Computed values

Calculations on 3C-SiC in F$\bar{4}$3m (-1% uniaxial deformation along [001]) with DFT-PBE yield an electron band mass of 0.30 m₀. In experiments on unstrained SiC (zincblende, F-43m), the electron mass is 0.31 m_e. Calculations on kotulskite (PdTe) in P6$_3$/mmc with WC+SOC yield an electronic density of states near the Fermi level (within about 0.2 eV) of 0.476 states/eV per atom and an avg. Fermi velocity v$_F$ of 5.688 10⁵ m/s. With DFT-PBEsol, we obtain for Li3Ga2 in R-3m a phonon-limited in-plane resistivity ρ$_{ab}$ at 300 K of 10.51 μΩ-cm, a phonon-induced electrical resistivity in the c direction at 300 K of 14.64 μΩ-cm, an electron-phonon coupling constant λ of 0.343 and a mean free path l$_e$ of conduction electrons at 300 K of 13.37 nm. With DFT-PBEsol, we obtain for high-pressure rhombohedral KO$_3$Cl a B$_0$ of 16 GPa. With DFT-PBE, we obtain for the lanthanum iodide LaI in P6$_3$/mmc an E$_f$ of -1.38 eV atom⁻¹. With WC, we obtain for rocksalt NaF in Fm$\bar{3}$m (under biaxial strain of -0.5% in the (001) plane) an E$_{strained}$ − E$_{unstrained}$ of 0.128 meV atom⁻¹ and an average in-plane normal stress (+ tensile, − compressive) of -0.615 GPa. Calculations on Cs2PbCl6 in Fm-3m (+2.4% biaxial strain in the (001) plane) with DFT-PBEsol (remark: without LO-TO splitting) yield a highest Γ-point phonon frequency of 262 cm-1. With GW (G0W0 from PBE), we obtain for antifluorite Li2S in Fm-3m (at 15 GPa) a calculated band gap E$_g$ of 4.70 eV. With DFT-PBEsol, we obtain for LaLuV2O8 in I-4m2 a volumetric mass density of 5.454 g cm⁻³, a mean NN distance of 1.819 Å, a unit-cell edge length a of 7.226 Å, a unit-cell edge length c of 6.342 Å, a mean separation ⟨d⟩ between lutetium and its 8 closest neighbors of 2.359 Å and a mean separation ⟨d⟩ between lanthanum and its 8 closest neighbors of 2.449 Å. Calculations on Ga2AlP3 in P3m1 with DFT (LDA) yield a volume of 20.1 A^3/atom. Calculations on wurtzite AlN in P63mc (at 20 GPa) with GW (G0W0 from PBE) yield a calculated minimum direct band gap of 6.625 eV. When AlN (2H, P63mc) at ambient pressure is measured, the band gap is 6.2 eV (direct). Calculations on TiAl3 in P4/mmm with EAM (force field) yield a volume of 17.0 A^3/atom. With DFT-r2SCAN, we obtain for hcp Pb in P6$_3$/mmc an electronic density of states near the Fermi level (within about 0.2 eV) of 0.532 states/eV per atom. Calculations on HfTiN2 in R3m with DFT-r2SCAN yield a ρ(300 K) of 28.5 μΩ-cm. Calculations on B2 HfRu in Pm-3m with DFT-PBEsol yield an electronic density of states near the Fermi level (within about 0.2 eV) of 0.225 states/eV per atom, an avg. Fermi velocity v$_F$ of 6.634 10⁵ m/s, a direction-averaged Drude plasma frequency of 4.423 eV and a bulk resistivity × MFP, directional mean of 20.65 10⁻¹⁶ Ω m². Calculations on hexagonal VB$_2$ with DFT-PBEsol yield a ρ(300 K) of 7.6 μΩ-cm. Measurements on it find a resistivity of 13 μΩ cm (295 K, handbook value).